Computed values

Experiment gives CoAs2 (monoclinic, P21/c) a density of 7.479 g/cm³ (300 K). Within r2SCAN, CoAs2 (Pbca) is found to have a density of 7.59 g/cm³, an energy above competing phases of 35 meV/atom and a cohesive energy of 3.73 eV/atom.
In experiments on RbBe2F5 (P1), the volume is 14.31 Å³/atom (diffraction). Within r2SCAN+rVV10, the rubidium beryllium fluoride RbBe2F5 (P321, #150) is found to have a volume of 14 Å³ per atom.
the lanthanum palladium oxide LaPd2O4 (I41/a, #88) was studied in PBE, where its energy of formation equals -1.6 eV per atom.
Within r2SCAN, the mercury fluoride HgF2 (Cmce, #64) is found to have a computed band gap of 2.0 eV.
ScBeGa (P63/mmc) was studied in r2SCAN, where its shear modulus equals 86.7 GPa and its Young's modulus equals 200 GPa.
Within r2SCAN, the Y-Co-Ga compound Y2Co3Ga (R-3m, #166) (non-spin-polarized) is found to have an energy of formation of -0.1 eV per atom.
Within r2SCAN+U, Li2Co2(SO4)3 (C2) is found to have a density of 2.80 g/cm³ and an energy above competing phases of 48 meV/atom.
the rubidium tungsten fluoride Rb3W2F9 (R3m, #160) was studied in r2SCAN+U, where its largest atomic moment equals 1.20 μB, its magnetisation equals 0.00 T and its lead of parallel spins over the best other order equals -232 meV per magnetic atom.